{"formula": "TiSiC2", "sg": "#160", "xc": "DFT (PBE)", "remark": "without LO-TO splitting", "maximum zone-center phonon frequency (no LO-TO splitting) [cm-1]": 739}
{"formula": "rutile-type silicon(IV) oxide(110) surface", "case": "5.9 Å film", "xc": "HSE06@PBE", "computed minimum direct band gap [eV]": 6.155, "measured": "bulk SiO2 (P42/mnm): optical gap = 8.75 eV (single crystal, 290 K, optical absorption threshold)"}